First-principles data

Crystal; Symmetry; Case; Method; Remark; Result; experimental value
Cs2Li4Br3Cl3; I222; -; MS0; -; effective mass of electrons 0.56 mₑ; -
MnNi₇; Fm3̄m, no. 225; -2.25% biaxial strain in the (001) plane, other dimensions held; HSE06; doubtful: the cells may be in different spin or electronic states, so their differences needn't come from the stated change; frequency of the lowest Γ-point optical mode (negative values denote imaginary frequencies) 152.0 1/cm; -
Mg2ZnNi; P4/mmm; -; PBEsol; -; frequency of the lowest Γ-point optical mode (negative values denote imaginary frequencies) 40.22 1/cm; -
TeSeO₄; Pmc2₁, no. 26; -; r2SCAN+D3(BJ); -; mean atomic volume 14.7 Å^3/atom; TeSeO4 (P1): volume 15.14 Å³/atom (diffraction)